First-principles data

* TiVAs2 (P-3m1): r²SCAN volumetric mass density 5.98 g cm⁻³, formation energy with respect to competing phases 6 meV per atom, cohesion energy 4.63 eV atom⁻¹, DOS at E_F 0.53 per eV per atom
* monoclinic cobalt chromium vanadium oxide CoCrVO₅ (No. 15): PBE+U volumetric mass density 4.11 g cm⁻³
* o-MoRuP: r²SCAN volumetric mass density 9.36 g cm⁻³, cohesion energy 5.67 eV atom⁻¹, DOS at E_F 0.41 per eV per atom
* B2O3 (C2): r²SCAN volume 13.3 Å³ per atom [measured: B2O3 (P3121): volume 9.05 Å³/atom (diffraction)]
* BaNiSiP2 (I-4m2): r²SCAN formation enthalpy -0.62 eV atom⁻¹
* tetragonal potassium iron oxide K₃FeO₄ (No. 121): r²SCAN first-step weight loss due to O₂ release 4.5 %
* tetragonal potassium uranium oxide K₂UO₄ (No. 139): GGA-PBE total magnetic moment per atom 0.00 Bohr magnetons per atom
* TlSbSe2 (P21/m): r2SCAN+rVV10 volume 28.1 Å³ per atom [measured: TlSbSe2 (Cmmm): volume 28.21 Å³/atom (diffraction)]